Calculated properties

Q: What does WC give for PtNi (R-3m, No. 166)?
A: The mean density of states in a window of roughly ±0.2 eV centred on E<sub>F</sub> is 1.514 states/eV per atom, the Fermi-surface average of v<sub>F</sub> is 3.255 10⁵ m/s, the spin polarization near E<sub>F</sub> is -64.20 % and the maximum local spin moment is 0.776 μ_B.
Experimentally, Ni0.5Pt0.5 (alloy, Fm-3m) has an ordered moment of 0.28 μB (for Ni, magnetic diffuse neutron scattering).

Q: What does GFN1-xTB (tight binding) give for PtNb<sub>2</sub>S<sub>6</sub> (C2/m, No. 12) (under an applied pressure of 4.5 GPa)?
A: The mean density of states in a window of roughly ±0.2 eV centred on E<sub>F</sub> is 0.356 states/eV per atom.

Task: estimate the LDA result for K<sub>2</sub>NaZnF<sub>6</sub> (I4/m, No. 87).
Answer: mean density of states in a window of roughly ±0.2 eV centred on E<sub>F</sub> 0.860 states/eV per atom

Q: What does PBEsol+SOC give for SnReMoS<sub>6</sub> (P3m1, No. 156)?
A: The mean density of states in a window of roughly ±0.2 eV centred on E<sub>F</sub> is 0.437 states/eV per atom, the maximum local spin moment is 0.623 μ_B and the largest magnitude of the atomic orbital moment μ<sub>L</sub> is 0.303 μ_B.